crystal  symmetry  case  theory  volume [Å³ per atom]  measured
fcc Au  -  -  optB86b-vdW  17.5  volume 16.88 Å³/atom (293 K, diffraction)
trigonal AlGaSb₂  P3m1, no. 156  -  PET-MAD-S 1.6 (machine-learned potential)  29.2  -
cubic Cd₄Te₃Se  P-43m, no. 215  under biaxial strain of -0.5% in the (111) plane  bond-order (force field)  32.1  -
rock-salt YP  Fm-3m  -  vdW-DF2  24.2  volume 22.69 Å³/atom (diffraction)
Sc3InN4  R-3m  -  DFT-LDA  11.3  -
SnS2  Fd-3m  -1.6% uniaxial strain along [111]  GGA-PBEsol  22.9  -
double perovskite WCoBa₂O₆  -  -  PET-OMat-S (machine-learned potential)  13.9  volume 13.30 Å³/atom (diffraction)
orthorhombic Sn₆Ni₃Co₃Mg  Cmm2, no. 35  under biaxial strain of -0.8% in the (001) plane  GGA-PBEsol  15.6  -
rhombohedral Al₄GaSb₅  R3m, no. 160  under biaxial strain of -0.75% in the (0001) plane  GGA-PBE  29.9  -
rhombohedral CrPtO₃  R-3, no. 148  -  PBE+U  11.3  -
α-cristobalite-like CO₂  -  ε_[001] = +1.5%, uniaxial  PET-OMAD-S+D3(BJ) (machine-learned potential)  7.5  unstrained CO2 (Pa-3): volume 14.82 Å³/atom (150 K, diffraction)
La4N2O3  P-6m2  at 1.5 GPa  GGA-PBE  18.1  -
WFe2B3  Cmcm  -  SevenNet-l3i5 (machine-learned potential)  9.0  -
hexagonal Pd₂Ge  -  under biaxial strain of +4.5% in the (10-10) plane  PET-OMat-S (machine-learned potential)  15.9  -
cubic AlTi₃B  Pm-3m, no. 221  -  DFT-LDA  14.8  -
orthorhombic IrGe  Pnma, no. 62  under biaxial strain of -1% in the (001) plane  optB88-vdW  16.2  unstrained IrGe (Pnma): volume 15.37 Å³/atom (diffraction)
rhombohedral GeBiSbTe₄  R3m, no. 160  under biaxial strain of +2% in the (0001) plane  MACE-MPA-0 (machine-learned potential)  31.8  -
hexagonal Y₂SSe₂  P-6m2, no. 187  -  GGA-PBE  30.1  -
trigonal SnSi₅C₄Ge₂  P3m1, no. 156  ε_[1-100] = -1.5%, uniaxial  GGA-PBE  14.4  -
tetragonal Zr₃HfO₈  P-4m2, no. 115  under biaxial strain of -0.8% in the (001) plane  GGA-PBE  11.3  -
orthorhombic Ni₂CoRuSi₈  Cmmm, no. 65  -  GFN1-xTB (tight binding)  14.8  -
SiGe  I212121  -  r²SCAN  21.3  -
Zr3Al3C5  P63/mmc  +1% biaxial strain in the (0001) plane  r²SCAN  12.4  -
O3-NaScO2  R-3m  -1.2% uniaxial strain along [0001]  PET-MAD-S 1.6+D3(BJ) (machine-learned potential)  11.3  unstrained NaScO2 (R-3m): volume 11.77 Å³/atom (diffraction)
tetragonal AlRuBi₂O₆  P4/mmm, no. 123  -  GGA-PBE  11.8  -
orthorhombic SnSi₄Ge₅  Imm2, no. 44  under biaxial strain of -1% in the (001) plane  PET-OMAD-S (machine-learned potential)  22.2  -
WMoAl10  P312  +0.5% uniaxial strain along [1-100]  GGA-PBE  15.5  -
1T-SnSe₂  -  -  PBE+D3(BJ)  25.6  volume 25.74 Å³/atom (diffraction)
hexagonal VNbN₂  P-6m2, no. 187  -  GGA-PBE  9.8  -
tetragonal PdNiCo₁₀Fe₂Mn₂  I4/mmm, no. 139  under biaxial strain of -1% in the (001) plane  MACE-MPA-0 (machine-learned potential)  11.5  -
trigonal Hf₃CN₂  P-3m1, no. 164  -  PET-OMAD-S (machine-learned potential)  11.7  -
PtAg  P-6m2  +0.75% uniaxial strain along [0001]  PET-OMat-S (machine-learned potential)  16.5  -